Crystal & Space group & Method & Volume [Å³ per atom] & measured \\
\hline
HfY₂B₆ & No. 166 & DFT-r2SCAN & 11 & - \\
FeThB₄ & No. 65 & PET-OMat-S (machine-learned potential) & 10 & - \\
SnPb₄SeTe₃S & No. 44 & PET-MAD-S 1.6 (machine-learned potential) & 32 & - \\
2H-TaS₂ & No. 194 & DFT (LDA) & 18 & volume 19.18 Å³/atom (diffraction) \\
Ni₁₂Ge₂AlSi & No. 139 & DFT-PBE & 11 & - \\
Al₃ScN₄ & No. 215 & PET-OMat-S (machine-learned potential) & 12 & - \\
Ga₅AsSb₄ & No. 8 & PET-OMAD-S (machine-learned potential) & 27 & - \\
GaAl2B3As6 & Cm & PET-OMat-S (machine-learned potential) & 18 & - \\
MoW₂S₃Se₃ & No. 8 & PET-OMAD-S+D3(BJ) (machine-learned potential) & 18 & - \\
MgCaF₄ & No. 59 & DFT-PBE & 12 & - \\
Al₃InP₃As & No. 8 & PET-MAD-S 1.6 (machine-learned potential) & 22 & - \\
Hf4SeS3Te4 & P3m1 & PBE+D3(BJ) & 26 & - \\
fluorite-type CoSi2 & Fm-3m & DFT-PBEsol & 12 & volume 12.87 Å³/atom (diffraction) \\
Al₂ScInO₆ & No. 14 & SevenNet-0 (machine-learned potential) & 11 & - \\
La2Au2SnAs & P-6m2 & DFT-PBE & 26 & - \\
TiHf₃O₈ & No. 71 & SevenNet-l3i5 (machine-learned potential) & 12 & - \\
zinc-blende GaN & F-43m & DFT (LDA) & 11 & GaN (P63mc): volume 11.52 Å³/atom (diffraction) \\
Nb₂LiNaO₆ & No. 146 & DFT-PBE & 12 & - \\
Pb₃Ba & No. 166 & DFT-PBE & 35 & - \\
In8P6AsSb & Cm & AM05 & 27 & - \\
α-CsCl & Pm-3m & SevenNet-0 (machine-learned potential) & 37 & volume 35.04 Å³/atom (diffraction) \\
Al₄Ni₃ & No. 12 & DFT-PBEsol & 14 & - \\
zinc blende AlAs & - & DFT-PBE & 24 & volume 22.67 Å³/atom (diffraction) \\
AlInGa2As4 & P-42m & vdW-DF-C09 & 25 & - \\